Mg3CdHf4Co6 intermetallic (Pm) by DFT (PBEsol) → volume 16 Å³/atom
V5S2Se4Te4 (P3m1) by rev-vdW-DF2 → volume 21 Å³/atom
MgCr2TaO6 (R3) by DFT (PBEsol) → volume 10 Å³/atom
AlYMg2 intermetallic (Fm-3m) by HSE06 hybrid DFT → volume 22 Å³/atom
Sc5In3 (Cmmm) by DFT (PBEsol) → volume 22 Å³/atom
U2NBiSe2 (P-4m2) by rVV10 → volume 23 Å³/atom
Au3AgIn3Bi2 intermetallic (C222_1) by HSE06 hybrid DFT → volume 25 Å³/atom
Co2AuSn4 (R-3m), at 2.5 GPa by DFT (PBEsol) → volume 19 Å³/atom
Hf3PdCoCuAl3 (P-6) by BEEF-vdW → volume 17 Å³/atom
MoTi4N5 (I4/mmm) by HSE06 hybrid DFT → volume 9 Å³/atom
Ta5Mo2 intermetallic (R-3m) by r2SCAN meta-GGA → volume 17 Å³/atom
Cu2HgGeS4 (Pmn2_1), at a pressure of 12 GPa by r2SCAN meta-GGA → volume 18 Å³/atom; vs measured: Cu2HgGeS4 (I-42m) at ambient pressure: volume 19.84 Å³/atom (diffraction)
Hf3NbC2Si2 (P-3m1), P-3m1 ordering, 0% unlike pairs by PET-MAD-S 1.6 (machine-learned potential) → volume 15 Å³/atom
Pt2Ag3 (R-3m) by EAM (force field) → volume 16 Å³/atom
Si3C2Ge (Cm), +1.5% biaxial strain in the (001) plane by SevenNet-l3i5 (machine-learned potential) → volume 14 Å³/atom
tungsten phosphide (W5P4) (I4/m) by r2SCAN meta-GGA → volume 16 Å³/atom
cesium tin bismuth bromide (CsSnBiBr6) (P312) by DFT (PBEsol) → volume 43 Å³/atom
WV2S2Se4 (P3m1), ferromagnetic (11-20) sheets with alternating magnetization by rev-vdW-DF2 → volume 20 Å³/atom
hafnium titanium rhodium silicide (Hf3TiRh4Si4) (Cm) by r2SCAN meta-GGA → volume 15 Å³/atom
silver copper chloride (AgCuCl6) (R-3), at a pressure of 3 GPa by DFT (PBEsol) → volume 20 Å³/atom
Nb3W4Mo intermetallic (P4/mmm), uniaxial strain ε = -3% along [110] by DFT (PBEsol) → volume 16 Å³/atom
barium calcium ruthenium oxide (BaCaRu2O6) (Pmn2_1) by MACE-MPA-0 (machine-learned potential) → volume 13 Å³/atom
AgPSe (Pnma), (001) in-plane biaxial strain of +0.8% by r2SCAN meta-GGA → volume 23 Å³/atom
chalcopyrite CdGeAs2, (100) in-plane biaxial strain of -3.6% by r2SCAN meta-GGA → volume 24 Å³/atom
PbZnSeTe (P2/m) by r2SCAN meta-GGA → volume 26 Å³/atom
BaBiSe2F (P4/nmm), uniaxial strain ε = +0.5% along [110] by HSE06 hybrid DFT → volume 27 Å³/atom
VN2S6 (R3) by rev-vdW-DF2 → volume 16 Å³/atom
V6CrRu intermetallic (P4/mmm) by DFT (PBEsol) → volume 13 Å³/atom
Ni3Ag intermetallic (Pm-3m) by EAM (force field) → volume 13 Å³/atom
CO2 (Pa-3), at 6 GPa by PET-OMat-S+D3(BJ) (machine-learned potential) → volume 11 Å³/atom; vs measured: CO2 (Pa-3) at ambient pressure: volume 14.82 Å³/atom (150 K, diffraction)
indium gallium phosphide (In3GaP4) (R-3m), at a pressure of 1.5 GPa by r2SCAN meta-GGA → volume 19 Å³/atom
AsGa3N4 (Pmm2) by r2SCAN meta-GGA → volume 12 Å³/atom